## FeRhNi2 [Pmm2, orthorhombic]
MACE-MPA-0 (machine-learned potential) results
volume: 12 Å³ per atom

## Mn6RuPtN2 [P4/mmm, tetragonal]
MACE-MPA-0 (machine-learned potential) results
volume: 11 Å³ per atom

## SiC [Cm, monoclinic]
r2SCAN results
volume: 11 Å³ per atom
experiment: SiC (R3m): volume = 10.36 Å³/atom (diffraction)

## rorisite (CaFCl) [P4/nmm]
PBE results
volume: 18 Å³ per atom
experiment: volume = 17.23 Å³/atom (diffraction)

## Ru7Ni [Im-3m, cubic]
PBEsol results
volume: 13 Å³ per atom

## InAl2PAs2 [I-4m2], at 2 GPa
SevenNet-0 (machine-learned potential) results
volume: 24 Å³ per atom

## MnI2 [C2/m, monoclinic], under uniaxial strain of +3.6% in the [010] direction
rev-vdW-DF2 results
volume: 33 Å³ per atom

## WP2 [Pa-3, cubic]
MACE-MPA-0 (machine-learned potential) results
volume: 18 Å³ per atom
experiment: WP2 (Cmc21): volume = 14.64 Å³/atom (diffraction)